Simulation summary

Compound & Space group & System & Functional & Remark & Result & expt. \\
\hline
monoclinic SnGe3Se4 & Cm, No. 8 & [001]–[010] shear strain: +2.25% & DFT (PBEsol) & - & avg. NN distance r_NN 2.680 angstrom; shortest Se nearest-neighbour distance 2.633 angstrom; maximum first-shell bond length around selenium 3.128 angstrom & - \\
B2 iron rhodium & - & - & r2SCAN meta-GGA & - & average volume per atom 13.4 A^3/atom & volume 13.41 Å³/atom (diffraction) \\
tetragonal RhCuAl2 & P4mm, No. 99 & - & MACE-MPA-0 (machine-learned potential) & - & lowest zone-center optical phonon frequency (negative if imaginary) 111.5 cm-1 & - \\
trigonal Pb2CdTe3 & P-3m1, No. 164 & - & MACE-MPA-0 (machine-learned potential) & - & elastic stiffness constant C44 18.71 GPa; Poisson's ratio (Voigt–Reuss–Hill average) 0.333; longitudinal sound velocity v_l (polycrystalline) 2.847 km/s; transverse elastic wave velocity in the polycrystal 1.426 km/s; Debye temperature from elastic wave velocities 148.4 K & - \\
orthorhombic PbNi3S4 & Pmmm, No. 47 & - & DFT (PBEsol) & without LO-TO splitting & ω_max(Γ) 423 cm-1 & - \\
WSe2 (tungsten(IV) selenide) & - & nanosheet, biaxial strain ε_∥ = +2% & DFT (PBEsol) & - & valence band maximum below the vacuum level 5.24 eV & - \\
NbPBr & P-6m2 & - & DFT-LDA & - & DOS near E_F (about ±0.4 eV) 0.694 states/eV per atom & - \\
NaLuS2 & R-3m & +4.5% uniaxial strain along [1-100] & DFT (PBE) & - & strain energy 13.71 meV/atom; uniaxial stress (tension positive) 4.344 GPa & - \\
WMo3S8 & P-6m2 & -2% biaxial strain in the (0001) plane & PET-OMat-S+D3(BJ) (machine-learned potential) & - & average volume per atom 16.9 A^3/atom & - \\
rhombohedral YAlO3 (yttrium monoaluminate) & R32, No. 155 & - & r2SCAN+rVV10 & doubtful & directional harmonic mean hole mass ⟨1/m_h*⟩⁻¹ 1.692 m_e & - \\
monoclinic Ru2PtNiGe4 & Pm, No. 6 & - & DFT (PBE) & - & lattice parameter along the a axis 5.703 angstrom; b 3.257 angstrom; c 6.509 angstrom; mass per unit volume 10.25 g/cm³; avg. NN distance r_NN 2.451 angstrom; β angle of the conventional unit cell 90.28 deg & - \\
ZrGeO4 & P4/nbm & - & HSE06 hybrid DFT & - & computed band-gap energy 5.38 eV & - \\
monoclinic SiGe & Cm, No. 8 & biaxial ε_∥ = +3.6%, (001) plane & DFT (PBEsol) & - & average volume per atom 22.5 A^3/atom & - \\
rhombohedral ZrTi2Nb2N5 & R3m, No. 160 & - & PET-OMat-S (machine-learned potential) & - & G_H 123.9 GPa; isotropic Young's modulus in the Voigt–Reuss–Hill (VRH) scheme 321.9 GPa; elastic stiffness constant C11 417.0 GPa; elastic stiffness constant C12 163.9 GPa; elastic stiffness constant C13 214.2 GPa; elastic stiffness constant C33 386.4 GPa & - \\
C11b Cr2Al & I4/mmm & +2% uniaxial strain along [110], other dimensions held & CHGNet 0.3.0 (machine-learned potential) & without LO-TO splitting & ω_max(Γ) 315 cm-1 & - \\
PbSb2Te4 & - & nanosheet & DFT (PBEsol) & - & average in-plane Young's modulus Y_2D 76.57 N/m & - \\
Cd2BiPTe6 & P31m & - & PBE+D3(BJ) & - & average volume per atom 29.6 A^3/atom & - \\
orthorhombic Sr2HfTiO6 & Pmm2, No. 25 & ε_biax = +3% in the (001) plane, all other strains zero & r2SCAN meta-GGA & doubtful & directional harmonic mean hole mass ⟨1/m_h*⟩⁻¹ 1.504 m_e & - \\
rhombohedral MgGeN2 (magnesium germanium nitride) & R3m, No. 160 & biaxial ε_∥ = +2%, (0001) plane & DFT (PBE) & without LO-TO splitting & ω_max(Γ) 778 cm-1 & - \\
hexagonal rhenium diboride & - & pressurized to 4 GPa & DFT-LDA & - & computed band-gap energy 0.00 eV & - \\
monoclinic Gd5Sb2O10Br & C2/m, No. 12 & - & PBE+U & - & formation energy from the elements -3.19 eV/atom & - \\
cubic Li2Y & Fd-3m, No. 227 & - & DFT-LDA & - & mass per unit volume 2.614 g/cm³; avg. NN distance r_NN 3.011 angstrom; lattice parameter along the a axis 8.053 angstrom; average distance from the Y site to its 16 nearest neighbors 3.376 angstrom & - \\
Al2B4N5As & Cm & - & r2SCAN+rVV10 & doubtful: the cells may differ in a second way, such as a distortion that only some of them made, so their differences needn't come from the stated change & DOS near E_F (about ±0.4 eV) 0.049 states/eV per atom & - \\
monoclinic TaW3Ag & Cm, No. 8 & uniaxial [001] strain of +1% & EAM (force field) & - & average volume per atom 17.0 A^3/atom & - \\
CoNiBr4 & - & sheet, +0.75% biaxial strain in its plane & DFT (PBE) & - & avg. NN distance r_NN 2.571 angstrom; thickness t measured between outermost atomic centres 2.816 angstrom; shortest Co nearest-neighbour distance 2.593 angstrom; maximum first-shell bond length around cobalt 2.601 angstrom & - \\
L12 Pt3Ga & - & - & WC & - & DOS near E_F (about ±0.2 eV) 0.642 states/eV per atom; average Fermi velocity 3.513 10⁵ m/s & - \\
monoclinic Mo3ReS6Se2 & Cm, No. 8 & biaxial ε_∥ = -2.25%, (100) plane & PBE+D3(BJ) & - & average volume per atom 17.1 A^3/atom & - \\
Ni3BSi & I4/mcm & - & DFT (PBE) & - & net magnetization 0.00 μB/atom & - \\
barium metal-I & - & - & r2SCAN meta-GGA & - & B_0 9 GPa & bulk modulus 10.3 GPa (bcc, 298 K, annealed) \\
orthorhombic Ag6AlAs & Pmm2, No. 25 & - & DFT (PBEsol) & doubtful: it includes the strain energy of another functional's geometry & formation energy from the elements 0.01 eV/atom & - \\
trigonal RhCu2 & P-3m1, No. 164 & using the RhCo2 cell parameters & DFT-LDA & - & DOS near E_F (about ±0.2 eV) 0.753 states/eV per atom; average Fermi velocity 4.085 10⁵ m/s & - \\
tetragonal Sr3Ti2SnO9 & P4/mmm, No. 123 & biaxial ε_∥ = +4.5%, (001) plane & rigid-ion Morse (force field) & - & strain energy 38.80 meV/atom; average in-plane normal stress (+ tensile, − compressive) 10.16 GPa & - \\